BEEF-vdW run on trigonal Te (P3121) finished: length of lattice vector a = 4.668 angstrom, c = 5.952 angstrom; vs measured: a = 4.457, c = 5.927 Å (A8, hexagonal, 298 K)
optB88-vdW run on cerium monosilicide (CeSi) (Pnma, #62) finished: net magnetization = 0.5 μB/atom; vs measured: saturation moment per atom 0.875 μB (orthorhombic FeB-type, single crystal)
revPBE run on demicheleite-(I) (bismuth thioiodide) (Pnma, #62) (remark: it relaxed far from the starting structure) finished: theoretical band-gap energy = 2.2 eV; vs measured: band gap 1.63 eV (band-edge photoluminescence peak at room temperature)
HSE06 run on chalcopyrite zinc germanium diphosphide, single point on the r2SCAN geometry finished: theoretical band-gap energy = 1.9 eV; vs measured: band gap 2.2 eV
vdW-DF-cx run on Ag2CrO4 (Pnma) finished: length of lattice vector a = 9.915 angstrom, b-axis length = 6.907 angstrom, c = 5.508 angstrom; vs measured: a = 10.063, b = 7.029, c = 5.54 Å (on the paper's own axes)
BEEF-vdW run on trichromium silicide (Cr3Si) (Pm-3n, #223) finished: second-order elastic constant C33 = 484 GPa, second-order elastic constant C44 = 142 GPa, second-order elastic constant C66 = 142 GPa; vs measured: C44 129 GPa
r2SCAN+rVV10 run on ZrGeTe4 (Cmc21, #36) finished: length of lattice vector a = 4.007 angstrom, b-axis length = 16.194 angstrom, c = 11.078 angstrom; vs measured: a = 3.979, b = 15.93, c = 10.996 Å (150 K, diffraction, on the paper's own axes)
r2SCAN0 run on lithium hydride (LiH) (Fm-3m, #225) finished: volume = 8 Å³/atom; vs measured: volume 8.45 Å³/atom (diffraction)
PBE0 run on diphosphorus pentaselenide (P2Se5) (P21/c, #14) finished: theoretical band-gap energy = 3.1 eV
optB88-vdW run on chromium(III) oxide chloride (CrOCl) (Pmmn, #59) (remark: in its own antiferromagnetic order) finished: net magnetization = 0.0 μB/atom
r2SCAN run on copper diphosphide (CuP2) (P21/c, #14) finished: volume = 16 Å³/atom; vs measured: volume 16.14 Å³/atom (diffraction)
r2SCANh run on rock-salt RbCl (Fm-3m) finished: second-order elastic constant C33 = 40.2 GPa, second-order elastic constant C44 = 4.9 GPa, second-order elastic constant C66 = 4.9 GPa; vs measured: C44 4.7 GPa (295 K)
vdW-DF-cx run on D023 zirconium trialuminide finished: volume = 17 Å³/atom; vs measured: volume 17.26 Å³/atom (diffraction)
PBEsol run on chalcopyrite ZnSiAs2 (I-42d) finished: static dielectric constant κ = 14
B3LYP run on tetragonal KO2 (I4/mmm) (remark: in its own antiferromagnetic order) finished: net magnetization = 0.0 μB/atom
HSE06 run on ZrCuRbSe3 (Cmcm, #63), r2SCAN+rVV10 optimized structure finished: theoretical direct band gap = 1.00 eV; vs measured: band gap 0.95 eV (diffuse reflectance)
r2SCAN run on rubidium graphite (RbC8) (Fddd, #70) finished: length of lattice vector a = 4.950 angstrom, b-axis length = 8.574 angstrom, c = 22.634 angstrom; vs measured: a = 4.926, b = 8.532, c = 22.471 Å (X-ray diffraction, on the paper's own axes)
r2SCAN run on vulcanite cupric telluride (Pmmn, #59) finished: ΔHf = -0.1 eV per atom; vs measured: formation enthalpy -23.6 kJ/mol (powder, 298 K, emf)
HSE06+D3 run on barium chromate(VI) (BaCrO4) (Pnma, #62) finished: ΔHf = -2.3 eV per atom; vs measured: formation enthalpy -342.2 kcal/mol (298 K)
rev-vdW-DF2 run on dwornikite (NiSO4·H2O) finished: volume = 10 Å³/atom; vs measured: volume 9.52 Å³/atom (273 K, diffraction)
r2SCAN+rVV10 run on hcp yttrium (P63/mmc, #194) finished: Y spin moment = 0.41 μ_B
rev-vdW-DF2 run on Fe2P-type Pt2Ge finished: length of lattice vector a = 6.802 angstrom, c = 3.504 angstrom; vs measured: a = 6.67, c = 3.52 Å (C22)
revPBE run on SnAg2BaS4 (I222, #23) finished: length of lattice vector a = 6.896 angstrom, b-axis length = 7.591 angstrom, c = 8.397 angstrom; vs measured: a = 6.854, b = 7.127, c = 8.117 Å (diffraction, on the paper's own axes)
LAK run on γ-CuI (F-43m) finished: second-order elastic constant C33 = 51.0 GPa, second-order elastic constant C44 = 18.4 GPa, second-order elastic constant C66 = 18.4 GPa; vs measured: C44 18.2 GPa (sphalerite)
PBEsol run on Tl2Cu2SnS4 (Ibam) finished: ΔHf = -0.3 eV per atom
BLYP, Reuss's bound, as under hydrostatic pressure run on malayaite (SnCaSiO5) finished: bulk elastic modulus = 96 GPa
r2SCANh run on AlTiNi2 (Fm-3m, #225) finished: net magnetization = 0.2 μB/atom
vdW-DF3-opt2 run on CdK3B5O10 (P21/c, #14) finished: volume = 13 Å³/atom; vs measured: volume 13.75 Å³/atom (296 K, diffraction)
PBE0 run on NaInSe2 (R-3m) finished: ΔHf = -0.9 eV per atom
evGW0 run on dithallium tritelluride (Tl2Te3) (Cc, #9), r2SCAN+rVV10 optimized structure finished: theoretical band-gap energy = 0.8 eV; vs measured: Tl2Te3 (C2/c): band gap 0.7 eV
BLYP run on VMgLiO4 (Cmcm, #63) (remark: of the electrons alone, at long wavelengths) finished: refractive index = 1.87, optical birefringence = 0.0240
revPBE run on chalcopyrite ZnSnAs2 (I-42d) finished: bulk elastic modulus = 49 GPa